Ga3In3P2Sb3As (P1); GW (G0W0 from r2SCAN); calculated band gap: 0.51 eV
ordered Mg2.5Zn0.5Ga2(110) slab (P4/mmm), 4.7 Å thin film; r²SCAN; mean distance to the nearest neighbour: 2.822 Å; distance between the film's outermost nuclei: 2.610 Å; shortest distance between two atoms: 2.776 Å
PdV (P4/nmm); r²SCAN; density of states within about 0.4 eV of the Fermi level: 0.963 states/eV per atom
BaIn3Bi (I4mm), (100) surface, 4.9 Å film; GGA-PBEsol (remark: doubtful: the cells may differ in a second way, such as a distortion that only some of them made, so their differences needn't come from the stated change); surface energy: 0.47 J/m²
Fe3As (Pm-3n), neutral V_Fe center, 32-atom supercell; r²SCAN; density of states within about 0.4 eV of the Fermi level: 0.580 states/eV per atom; spin polarisation near the Fermi level: -34.75 %; net spin moment of the cell: 61.31 μB; largest spin moment on one atom: 2.871 μB
Al2S3 (R-3c); r²SCAN; formation energy: -1.22 eV per atom [expt.: Al2S3 (P61): formation enthalpy = -724 kJ/mol (single crystal, 298 K)]
MnCr4AgSe8 (I-4m2), Cl_Se center (next to 3 Cr and 1 Mn), 1 in every 16 substituted; r²SCAN; density of states within about 0.4 eV of the Fermi level: 0.196 states/eV per atom; spin polarisation near the Fermi level: 74.45 %; net spin moment of the cell: 33 μB; largest spin moment on one atom: 4.404 μB
OsCoF6 (R-3); vdW-DF2 (remark: doubtful: it includes the strain energy of another functional's geometry); formation energy: -1.91 eV per atom
Ag3LiCl4 (I-42m); r²SCAN; mean electron effective mass: 0.39 electron masses
Sn4S4Se3Te (Cm), Bi substituting for Sn (site 3 of 3), 1 in 8; GGA-PBEsol; substitution energy: 0.79 eV
RhMnP(010) slab (Pnma), 7.2 Å thin film; HSE (remark: doubtful: the result may owe much to the strain of another method's geometry); largest spin moment on one atom: 3.974 μB
Sr2MgZn (Fm-3m); r2SCAN+D3(BJ)-ATM; volume: 32.4 Å³ per atom
Zr2C (P-3m1); HSEsol; volume: 17.0 Å³ per atom
ZnPt5Sc2 (Pbam); HSEsol; density of states within about 0.4 eV of the Fermi level: 0.108 states/eV per atom
InAg, (100)-oriented film, around 13 Å in thickness, indices relative to the ordered structure's axes, outermost In exchanged for Al; r²SCAN; work function: 4.32 eV
Hg3CdSTe3 (R3m), Ga_Cd center, 1 in every 4 substituted; r²SCAN; calculated gap between filled and empty levels: 0.000 eV
Sn4AuPt2(10-11) slab (R-3m), 11.3 Å thin film; LDA; density of states within about 0.2 eV of the Fermi level: 0.319 states/eV per atom
Hg2MgSTe2 (P1); HSE; lattice constant a: 4.476 Å; lattice constant b: 6.253 Å; lattice constant c: 7.709 Å; density: 6.318 g/cm³; mean distance to the nearest neighbour: 2.612 Å; mean distance from Te to its 4 nearest neighbours: 2.812 Å
Al3Ni4Hf (R-3m), Cd_Al center (8-fold site), 1 in every 12 substituted; HSE; density of states within about 0.4 eV of the Fermi level: 0.350 states/eV per atom
avogadrite (KBF4) (Pnma); r²SCAN; volume: 13.4 Å³ per atom [expt.: volume = 13.97 Å³/atom (diffraction)]
ScMnPt2 (I4/mmm), (100) surface, 4.1 Å film; GGA-PBEsol; net magnetic moment: 1.11 μB per atom
Sr2CuCrO3S (P4/nmm), Ni substituting for Cu, 12.5% Ni; r2SCAN+rVV10; net spin moment of the cell: 24.99 μB; largest spin moment on one atom: 2.433 μB
Sn3Ti3Zr2Hf (Amm2); HSE (remark: doubtful: it includes the strain energy of another functional's geometry); energy of mixing from ZrTiSn and HfTiSn in the P-62m structure: -0.108 meV/atom
CsTiSe2 (C2/c); r2SCAN+rVV10 (remark: doubtful); hole mass (harmonic mean over directions): 3.791 m_e
AgPd2Te4 (Fd-3m); PBEsol+SOC; density of states within about 0.4 eV of the Fermi level: 0.578 states/eV per atom
SrAl2Te4 (P4/nbm), Pb substituting for Al (site 2 of 2), 1 in 8; MS-B86bl; substitution energy: 1.37 eV
BaTl2Cr2O8 (R-3m), neutral Ba interstitial, 26-atom cell, from the pure elements; HSE (remark: doubtful: it includes the strain energy of another functional's geometry); formation energy: -0.88 eV
Co3Ta2Si (P6_3/mmc), Sb_Si center, 1 in every 6 substituted; GGA-PBEsol; density of states within about 0.4 eV of the Fermi level: 0.998 states/eV per atom
Au2Ca4Ge(10-11) slab (R-3m), 8.6 Å thin film; r²SCAN; surface energy: 0.72 J/m²
AlZr6As2, (10-10)-oriented film, approximately 13 Å thick, indexed in the unit cell of the ordered structure; GGA-PBEsol; work function: 3.56 eV
Zr2CuNaF11 (P-1), neutral Zr_i center, 30-atom supercell; HSE; calculated widest gap near the Fermi level: 2.834 eV; calculated gap between filled and empty levels: 2.834 eV; net spin moment of the cell: 0.000 μB; largest spin moment on one atom: 0.000 μB
In7P5As2 (P1), neutral V_P center (site 1 of 5), 28-atom supercell; GGA-PBEsol; calculated gap between filled and empty levels: 0.000 eV